Crystal & Symmetry & Case & Theory & Result & experiment \\
\hline
ordered V5In0.5Ga0.5 & #12 & - & r2SCAN meta-GGA & lattice constant a 8.743 Å; lattice constant b 6.195 Å; lattice constant c 6.558 Å; density 6.882 g/cm³; mean distance to the nearest neighbour 2.504 Å; β of the conventional cell 109.5 ° & - \\
Ag3 La2 Pt4 Zn1 & #21 & -1% isotropic strain within the (100) plane & r2SCAN meta-GGA & lattice constant a 5.718 Å; lattice constant b 12.71 Å; lattice constant c 5.584 Å; density 11.84 g/cm³; mean distance to the nearest neighbour 2.746 Å; shortest distance from Zn to its first shell of neighbours 2.625 Å & - \\
LaPtI & P-3m1 & +1.5% biaxial strain in the (0001) plane & HSE06+D3 & lattice constant a 4.462 Å; lattice constant c 11.51 Å; density 7.715 g/cm³; mean distance to the nearest neighbour 3.004 Å; shortest distance from Pt to its first shell of neighbours 2.695 Å; longest distance from Pt to its first shell of neighbours 2.990 Å & - \\
As1 In2 N1 & #123 & at 6 GPa & r2SCAN meta-GGA & lattice constant a 3.657 Å; lattice constant c 5.139 Å; density 7.698 g/cm³; mean distance to the nearest neighbour 2.569 Å; shortest distance from In to its first shell of neighbours 2.569 Å; longest distance from In to its first shell of neighbours 2.586 Å & - \\
Al2 N7 Sc5 & #166 & +1.5% isotropic strain within the (0001) plane & r2SCAN meta-GGA & lattice constant a 3.147 Å; lattice constant c 52.60 Å; density 4.160 g/cm³; mean distance to the nearest neighbour 2.193 Å; shortest distance from Al to its first shell of neighbours 2.136 Å; longest distance from Al to its first shell of neighbours 2.136 Å & - \\
Al3 Ni1 & #63 & - & r2SCAN meta-GGA & lattice constant a 3.637 Å; lattice constant b 8.556 Å; lattice constant c 7.418 Å; density 4.018 g/cm³; mean distance to the nearest neighbour 2.446 Å & Al3 Ni1 (ε, Pnma): density 3.95 g/cm³ \\
Ta4 Zr1 & #2 & - & r2SCAN meta-GGA & lattice constant a 3.329 Å; lattice constant b 5.589 Å; lattice constant c 5.598 Å; density 14.26 g/cm³; mean distance to the nearest neighbour 2.871 Å; mean distance from Zr to its 8 nearest neighbours 3.004 Å & - \\
C1 N1 & #58 & -4.5% isotropic strain within the (010) plane & HSE06 hybrid DFT & lattice constant a 3.736 Å; lattice constant b 5.410 Å; lattice constant c 2.251 Å; density 3.799 g/cm³; mean distance to the nearest neighbour 1.380 Å; shortest distance from C to its first shell of neighbours 1.380 Å & C1 N1 (Pnnm): a = 3.935 Å (single crystal, synchrotron single-crystal XRD, on the paper's own axes) \\
Ga2 Ge1 K2 O6 & #12 & at 9 GPa & HSE06 hybrid DFT & lattice constant a 5.020 Å; lattice constant b 8.670 Å; lattice constant c 6.223 Å; density 4.936 g/cm³; mean distance to the nearest neighbour 2.034 Å; mean distance from the K site to its 2 nearest neighbours 2.573 Å & - \\
Al3 As1 N1 P1 & #44 & - & r2SCAN meta-GGA & lattice constant a 3.677 Å; lattice constant b 3.680 Å; lattice constant c 15.13 Å; density 3.256 g/cm³; mean distance to the nearest neighbour 2.184 Å; shortest distance from N to its first shell of neighbours 2.025 Å & - \\
Al2AsSb & P3m1 & - & DFT (PBEsol) & lattice constant a 4.177 Å; lattice constant c 6.889 Å; density 3.999 g/cm³; mean distance to the nearest neighbour 2.521 Å & - \\
ordered Cd0.5Zn0.5S & #160 & - & r2SCAN meta-GGA & lattice constant a 3.968 Å; lattice constant c 19.71 Å; density 4.484 g/cm³; mean distance to the nearest neighbour 2.385 Å; shortest distance from Zn to its first shell of neighbours 2.319 Å; longest distance from Zn to its first shell of neighbours 2.398 Å & - \\
Ag1 Al1 Si1 Te4 & #82 & - & r2SCAN meta-GGA & lattice constant a 6.165 Å; lattice constant c 11.47 Å; density 5.129 g/cm³; mean distance to the nearest neighbour 2.591 Å; mean distance from Te to its 3 nearest neighbours 2.663 Å & - \\
SbNS & P21/c & - & rVV10 & lattice constant a 9.011 Å; lattice constant b 5.119 Å; lattice constant c 8.667 Å; density 2.991 g/cm³; mean distance to the nearest neighbour 2.018 Å; β of the conventional cell 111.2 ° & - \\
Ag2ZnSnS4 & I-42m & -0.5% biaxial strain in the (110) plane & HSE06 hybrid DFT & lattice constant a 5.513 Å; lattice constant c 12.16 Å; density 4.746 g/cm³; mean distance to the nearest neighbour 2.420 Å; shortest distance from Ag to its first shell of neighbours 2.555 Å; longest distance from Ag to its first shell of neighbours 2.559 Å & unstrained Ag2ZnSnS4 (pirquitasite, I-4): density 4.822 g/cm³ (calculated from X-ray cell, X-ray diffraction); unstrained Ag2ZnSnS4 (pirquitasite, stannite type, I-42m): a = 5.786, c = 10.829 Å \\
F6 Tl2 Zr1 & #164 & +1% isotropic strain within the (0001) plane & r2SCAN meta-GGA & lattice constant a 6.181 Å; lattice constant c 4.758 Å; density 6.476 g/cm³; mean distance to the nearest neighbour 2.189 Å; shortest distance from F to its first shell of neighbours 2.019 Å; longest distance from F to its first shell of neighbours 2.019 Å & - \\